Calculated properties

ordered Ta0.5Nb0.5C (P-6m2, no. 187) by PBEsol -> average volume per atom 11 A^3/atom
Ba2ZrSnO6 (Fm-3m, no. 225) by r2SCAN -> average volume per atom 14 A^3/atom
SrSnO3 (Imma, no. 74) by PBE -> average volume per atom 14 A^3/atom [experiment: SrSnO3 (Pnma): volume = 13.07 Å³/atom (diffraction)]
PtNiGeSi (Pmc2_1, no. 26) by PBE -> average volume per atom 15 A^3/atom